First-principles data

phenacite-type Ge3N4, biaxial ε_∥ = -1.2%, (0001) plane | PET-OMat-S (machine-learned potential) | energy relative to the unstrained cell 4.524 meV/atom | mean in-plane stress, positive in tension -4.821 GPa
Al3Ir (P6_3/mmc) | PBEsol | density of states within about 0.2 eV of the Fermi level 0.293 states/eV per atom
Al2CoNi (Cm) | PBEsol | energy of formation -0.51 eV per atom
Ag5Cl2F3 (R-3m), pressure: 3 GPa | r²SCAN | lattice constant a 3.968 Å | lattice constant c 34.53 Å | density 7.058 g/cm³ | mean distance to the nearest neighbour 2.526 Å | mean distance from the Ag site to its 6 nearest neighbours 2.573 Å
La2YScO6 (Amm2), at 10 GPa | r²SCAN (remark: doubtful) | mean electron mass 2.63 electron masses
AuPt (P4/mmm) | LDA | density of states within about 0.2 eV of the Fermi level 0.814 states/eV per atom | mean Fermi velocity 4.962 10⁵ m/s
GeSi9 (R3m), biaxial ε_∥ = -2.25%, (0001) plane | PET-OMAD-S (machine-learned potential) | volume 19.6 Å³ per atom
RhNi2 (P-3m1) | r²SCAN | net moment 0.78 μB per atom
Ag2Ga2SSe3 (P3m1) | LDA (remark: doubtful: it includes the strain energy of another functional's geometry) | energy of formation -0.06 eV per atom
CoTe2, sheet, in-plane strain: +2%, biaxial | AM05 | density of states within about 0.2 eV of the Fermi level 0.853 states/eV per atom | energy relative to the unstrained cell 6.918 meV/atom | mean in-plane stress, positive in tension 1.178 N/m
CoGe3Ru2Sc3 (Amm2) | PBE | volume 16.1 Å³ per atom
AlGa2In3S3Se3 (Cm) | PET-MAD-S 1.6+D3(BJ) (machine-learned potential) | energy of formation -0.73 eV per atom
barium monoferrite (BaFe2S4), -1% [100] uniaxial strain | PBE | lattice constant c 5.216 Å | density 4.007 g/cm³ | mean distance to the nearest neighbour 2.362 Å | shortest distance from S to its first shell of neighbours 2.202 Å | longest distance from S to its first shell of neighbours 2.205 Å | mean transverse strain 0.342 % [observed: unstrained BaFe2S4 (β, I4/m): a = 7.678, c = 5.292 Å]
Fe2Pt3PdNi2 (Pmm2), -2.4% uniaxial strain along [001] | MACE-MPA-0 (machine-learned potential) | volume 13.7 Å³ per atom
Sc2In3Al2N7 (R3m), +1.5% uniaxial strain along [0001], other dimensions held | r²SCAN | mean distance to the nearest neighbour 2.207 Å | shortest distance from Al to its first shell of neighbours 2.134 Å | longest distance from Al to its first shell of neighbours 2.149 Å
CdCo3O4 (Pm) | PBEsol (remark: not the ground state) | mean distance from the Co site to its 4 nearest neighbours 1.931 Å
fluorite CaF2, -1.5% [110] uniaxial strain | PBE (remark: without LO-TO splitting) | top optical phonon 309 cm⁻¹ [observed: unstrained CaF2 (fluorite, Fm-3m): highest zone-centre phonon = 320 cm⁻¹ (Raman spectroscopy)]
Al2AsGaSb2 (Cm) | PBE+D3(BJ) | calculated smallest direct gap 0.359 eV
AlGaIn2Se6 (Cm) | HSE06@PBE | calculated band gap 0.98 eV
AuGa2Zn2 (Ccc2), -1.5% equibiaxial strain in (010), other strain components zero | PBE (remark: doubtful: the k-mesh, or the interpolation on it, may be too coarse) | density of states within about 0.2 eV of the Fermi level 0.293 states/eV per atom
RuFeCTe (Pmn21) | r²SCAN (remark: doubtful: it includes the strain energy of another functional's geometry) | energy of formation 0.48 eV per atom
NaSb (P2_1/c), biaxial ε_∥ = -1.6%, (100) plane | PBEsol | volume 28.5 Å³ per atom [observed: unstrained NaSb (P21/c): volume = 29.80 Å³/atom (diffraction)]
Al2AsP (R3m) | RPBE | volume 22.7 Å³ per atom
B4 MgO, biaxial ε_∥ = +1%, (10-10) plane | r2SCAN+D3(BJ) | calculated smallest direct gap 4.255 eV [observed: unstrained MgO (rocksalt, Fm-3m): band gap = 7.5 eV (approximate value)]
Ca2F8PbSn (P4mm) | PBE+D3(BJ) | volume 15.4 Å³ per atom
Si4TaTi (Amm2) | PBE (remark: doubtful: it includes the strain energy of another functional's geometry) | energy of formation -0.41 eV per atom
AsNb (I4_1md), biaxial ε_∥ = +2%, (001) plane | PBEsol | calculated band gap 0.00 eV [observed: unstrained AsNb (I41md): band gap = 0 eV (a metal, no gap)]
Mo3Fe3Sn2 (Amm2), -2.4% uniaxial strain along [001] | PBE | density of states within about 0.2 eV of the Fermi level 0.574 states/eV per atom | spin polarisation near the Fermi level 5.02 % | largest spin moment on one atom 2.451 μB
rutile NiF2 (P42/mnm), -1.6% biaxial strain in the (001) plane | r²SCAN | volume 10.8 Å³ per atom [observed: unstrained NiF2 (P42/mnm): volume = 11.11 Å³/atom (diffraction)]
Al3In (P6_3/mmc) | PET-OMAD-S (machine-learned potential) | energy of formation 0.15 eV per atom
AsGaInP (Cm), in the unit cell of InGaPSb | WC | calculated band gap 0.00 eV
cubic perovskite Cl3PbRb (Pm-3m), pressure: 1 GPa | PBE | volume 35.6 Å³ per atom